Crystal; Symmetry; System; Functional; Calculated band gap [eV]; observed
GaAlO3; R3, no. 146; -; RPBE+D3; 3.71; GaAlO3 (alloy, R-3c): band gap = 6.45 eV (film, XPS energy-loss onset)
rhombohedral antimony(III) selenide; -; two-dimensional (2D) nanosheet, 2 monolayers; HSE; 0.65; bulk Sb2Se3 (phase not stated): band gap = 1.2 eV (direct, approximate value)
zinc blende cadmium(II) telluride; F-43m, no. 216; (110) slab, t_film = 7.0 Å; GGA-PBE; 1.47; bulk CdTe (sphalerite, F-43m): band gap = 1.5 eV (at Γ)
SiO2; -; (100) film, about 8 Å thick; HSE; 7.38; -